Simulation summary

| Compound | Space group | System | Functional | Remark | Result | experiment |
|---|---|---|---|---|---|---|
| HfFe5 | F-43m | Cu substituting for Fe (16-fold site), 1 in 20 | r2SCAN-L | doubtful: it includes the strain energy of another functional's geometry | substitution energy 0.57 eV | - |
| tetragonal MnIr7 | No. 139 | neutral Mn-site vacancy (VMn), 32-atom cell, Ir-rich growth conditions | DFT-r2SCAN | - | formation enthalpy 1.67 eV | - |
| Ir6Zn3AlGa2 | Cmmm | - | DFT-r2SCAN | - | average nearest-neighbor distance around Ga (CN = 8) 2.587 Å | - |
| tetragonal ordered Cd0.6Zn0.4Te | No. 119 | - | DFT-r2SCAN | - | computed largest spacing between adjacent energy levels near the Fermi level 1.297 eV; computed gap between the highest occupied and lowest unoccupied levels 1.297 eV | Cd0.6Zn0.4Te (alloy, F-43m): band gap 1.84 eV (film, 4.5 K, exciton photoluminescence plus binding energy) |
| Cs2TeCl4Br2 | I4/mmm | (100) surface, 11.3 Å film | r2SCAN+SOC | doubtful: it includes the strain energy of another functional's geometry | surface energy σ 0.10 J/m2 | - |
| Cr3Au5 | Cmmm | - | DFT-PBEsol | not the ground state | average DOS within approximately ±0.4 eV of the Fermi level 0.835 states/eV per atom; spin polarisation in the vicinity of the Fermi level 42.06 %; largest local magnetic moment (spin contribution) 3.684 Bohr magnetons | - |
| rhombohedral CuInGe2O6 | No. 146 | - | DFT-PBEsol | - | average DOS within approximately ±0.4 eV of the Fermi level 0.669 states/eV per atom | - |
| tetragonal Pd3Se | No. 82 | - | DFT-PBEsol | - | average DOS within approximately ±0.4 eV of the Fermi level 0.480 states/eV per atom | - |